When NpSn3 (Pm-3m) (+3% biaxial strain in the (001) plane) is calculated with LDA, the volume is 23.9 Å³/atom. In experiments on unstrained NpSn3 (Pm-3m), the volume is 24.77 Å³/atom (diffraction). We ran AM05 on Mo$_5$MgS$_8$ (F-43m) and found that its volume is 18.1 Å³/atom. We ran r²SCAN on HfY$_2$MgO$_6$ (R3) and found that its volume is 12.6 Å³/atom. When Nb$_2$TaC$_3$ (Immm) (at 3 GPa) is calculated with PBEsol, the volume is 10.9 Å³/atom. When Hf3Zr6Ti3Fe2Se4 (P31m) (at 6 GPa) is calculated with r²SCAN, the volume is 17.6 Å³/atom. We ran PBEsol on NiFe2Se4 (C2/m) (-2.25% biaxial strain in the (001) plane) and found that its volume is 15.1 Å³/atom. When Bi$_{10}$NbZrLa$_6$ (P-31m) is calculated with PBEsol, the volume is 29.0 Å³/atom. We ran SevenNet-l3i5 (machine-learned potential) on NaRhF6 (R-3) and found that its volume is 15.6 Å³/atom. We ran PET-OMAD-S (machine-learned potential) on PtS (P42/mmc) and found that its volume is 18.3 Å³/atom. In experiments on it, the volume is 18.36 Å³/atom (diffraction). When K$_2$MgSiTeSe$_3$ (Cm) is calculated with PBEsol, the volume is 27.4 Å³/atom. When FeTiN (P4/nmm) is calculated with HSE06, the volume is 10.6 Å³/atom. We ran r²SCAN on wurtzite aluminum antimonide and found that its volume is 29.6 Å³/atom. Measurements on AlSb (F-43m) find a volume of 28.86 Å³/atom (diffraction). We ran PET-MAD-S 1.6+D3(BJ) (machine-learned potential) on MgLi$_2$I$_4$ (Cmmm) and found that its volume is 29.5 Å³/atom. We ran r²SCAN on NiPd$_2$ZrSi$_4$ (Pm) (biaxially strained by +2.25% in the (100) plane) and found that its volume is 15.1 Å³/atom. When FeTi2Si2 (C2/m) (-2% biaxial strain in the (001) plane) is calculated with LDA, the volume is 13.0 Å³/atom. When Ti6TeS (Pm) is calculated with PBEsol, the volume is 16.3 Å³/atom.